At the r²SCAN+rVV10 level, PbMgI₄ (P2/m) shows a ΔE_f of -0.96 eV per atom.
At the r2SCAN meta-GGA level, Mn₆Ga₂N (P4/mmm) shows a ΔE_f of -0.29 eV per atom.
At the r2SCAN meta-GGA level, Hf3NiGe3 (C2/m) shows a ΔE_f of -0.72 eV per atom.
At the GGA-PBEsol level, Sc₂BiSe (R3̄m) shows a ΔE_f of -1.19 eV per atom.
According to r2SCAN meta-GGA, Ba2SiTe4 (P21/m) has a ΔE_f of -1.29 eV per atom.
Experimentally, Ca2Nb2O7 (P21) has a formation enthalpy of -3346 kJ/mol, or -3.153 eV/atom (298.15 K). At the r2SCAN meta-GGA level, Ca2Nb2O7 (Fd-3m) shows a ΔE_f of -3.17 eV per atom.
Measurements on SiAs2 (Pbam) find a formation enthalpy of -11.1 kJ/mol (298 K, direct synthesis drop calorimetry). According to r²SCAN+rVV10, orthorhombic SiAs₂ has a ΔE_f of -0.10 eV per atom.
At the r2SCAN meta-GGA level, Ti16Fe15As (Fm-3m) shows a ΔE_f of -0.25 eV per atom.
At the r2SCAN meta-GGA level, Mg3In2S6 (C2/m) shows a ΔE_f of -1.21 eV per atom.
At the optB86b-vdW level, Y₄Se₇ (P4̄2m) shows a ΔE_f of -1.78 eV per atom.
At the r2SCAN meta-GGA level, LaRh6Sb4 (P-6m2) shows a ΔE_f of -0.66 eV per atom.
At the r2SCAN meta-GGA level, Dy₃MoO₇ (C222₁) shows a ΔE_f of -3.38 eV per atom.
At the HSE06 hybrid DFT level, La₇Cu₁₆FeO₃₂ (C2) shows a ΔE_f of -1.56 eV per atom.
At the HSEsol level, PbGa₂Te₂Se₂ (Cccm) shows a ΔE_f of -0.54 eV per atom.
According to r²SCAN+U, InWO₄ (Cmmm) has a ΔE_f of -2.08 eV per atom.
According to r²SCAN+rVV10, Rb₂Pt(CN)₄ (P2₁/c) has a ΔE_f of -0.26 eV per atom.
At the r²SCAN+rVV10 level, PSBr (P2₁/c) shows a ΔE_f of -0.28 eV per atom.
At the r2SCAN meta-GGA level, TiMn₂Al₅ (P4/mmm) shows a ΔE_f of -0.26 eV per atom.
According to r²SCAN+U, Li₁₆Mn₇HfTe₈O₄₈ (R3) has a ΔE_f of -1.83 eV per atom.
At the r2SCAN meta-GGA level, zircon-type TmVO₄ shows a ΔE_f of -3.33 eV per atom.
According to r2SCAN meta-GGA, InNbS2 (P-6m2) has a ΔE_f of -1.04 eV per atom.
At the r2SCAN meta-GGA level, Y7ScO12 (C2/c) shows a ΔE_f of -3.86 eV per atom.
According to r²SCAN+rVV10, RbUO₃Br (P2₁/m) has a ΔE_f of -2.84 eV per atom.
According to r2SCAN meta-GGA, mcbirneyite (Cu₃V₂O₈) has a ΔE_f of -1.71 eV per atom.